| formula | space group | functional | volume per atom [Å^3/atom] | observed |
|---|---|---|---|---|
| CaNiPdP2 | No. 119 | r2SCAN meta-GGA | 15 | - |
| B$_{2}$NbZr | Amm2 | r2SCAN meta-GGA | 12 | - |
| Cl$_{3}$Rb | P6$_{3}$/mmc | r2SCAN+rVV10 | 28 | - |
| KNa7Be4I16 | Pm | r2SCAN+rVV10 | 34 | - |
| CdLi$_{3}$Sb$_{3}$Zn$_{2}$ | Imm2 | r2SCAN meta-GGA | 22 | - |
| CaSSe$_{4}$Zn$_{4}$ | Imm2 | HSE06 hybrid DFT | 24 | - |
| Hg2GeSe4 | I-4 | r2SCAN+rVV10 | 26 | volume = 25.93 Å³/atom (diffraction) |
| zinc-blende AlAs | F-43m | r2SCAN meta-GGA | 23 | volume = 22.67 Å³/atom (diffraction) |